Calculated properties

Formula  Symmetry  Case  experimental value  Functional  Volume per atom [A^3/atom]
IrCo₆  P3̄m1  -  -  PET-OMat-S (machine-learned potential)  12
Magnéli phase V₅O₉  -  -  volume = 10.00 Å³/atom (diffraction)  PET-OMat-S (machine-learned potential)  11
Ru3IrO8  C2/m  +1.5% biaxial strain in the (001) plane  -  PBEsol  10
ordered InP₀.₁₂₅As₀.₈₇₅  R3  -  -  PBE  27
TiSnBa₂O₆  P4/mmm  -  -  PBE  14
CdHgBr4  P-4m2  +1.5% biaxial strain in the (001) plane  -  PBE+D3  34
ordered Zr₀.₂₅Ti₀.₇₅N  Cmmm  -  -  PET-MAD-S 1.6 (machine-learned potential)  10
AlBNP  P6̄m2  at 1 GPa  -  LDA  14
TiAl₂PbO₆  I4̄2m  at 15 GPa  -  PBE  10
sodium bismuth disulfide  I4₁/amd  +2% biaxial strain in the (001) plane  -  PBEsol  24
TaMoN2  P3m1  +1% uniaxial strain along [0001]  -  PBEsol  10
CuVSeTe  Pmm2  -  -  rev-vdW-DF2  22
Al₃NiRu₂  P3̄m1  -  -  SevenNet-l3i5 (machine-learned potential)  13
zeta′-GaAg₂  -  -0.5% biaxial strain in the (0001) plane  -  PET-OMat-S (machine-learned potential)  17
ordered Si₀.₃₇₅Ge₀.₆₂₅  Pm  -  -  GFN1-xTB (tight binding)  23
ordered Cd₀.₅Hg₀.₅S₀.₅Te₀.₅  P3m1  -0.5% biaxial strain in the (0001) plane  -  vdW-DF-C09  30